Computed values

AlH2I5 (P1) by DFT-LDA (remark: without LO-TO splitting) -> maximum zone-center phonon frequency (no LO-TO splitting) 1680 cm^-1
CuO3Pt (R-3) by CHGNet 0.3.0 (machine-learned potential) (remark: without LO-TO splitting) -> maximum zone-center phonon frequency (no LO-TO splitting) 544 cm^-1
HgSe2Zn (Cm) by GGA-PBEsol (remark: without LO-TO splitting) -> maximum zone-center phonon frequency (no LO-TO splitting) 215 cm^-1
YLu3Zr2P6 (Amm2), -1.5% biaxial strain in the (010) plane by r²SCAN (remark: without LO-TO splitting) -> maximum zone-center phonon frequency (no LO-TO splitting) 370 cm^-1
CaWO4 (P2/c) by r²SCAN (remark: without LO-TO splitting) -> maximum zone-center phonon frequency (no LO-TO splitting) 911 cm^-1; vs measured: CaWO4 (I41/a): highest zone-centre phonon = 910 cm⁻¹ (spontaneous Raman)
AgAt (F-43m) by GGA-PBEsol (remark: without LO-TO splitting) -> maximum zone-center phonon frequency (no LO-TO splitting) 98 cm^-1
Ti2VCu (P42/mmc), on the lattice of Ti2VAu by PET-MAD-S 1.6 (machine-learned potential) (remark: without LO-TO splitting) -> maximum zone-center phonon frequency (no LO-TO splitting) 292 cm^-1
CGeSi3Sn5 (Cm), under biaxial strain of -3% in the (001) plane by r²SCAN (remark: without LO-TO splitting) -> maximum zone-center phonon frequency (no LO-TO splitting) 562 cm^-1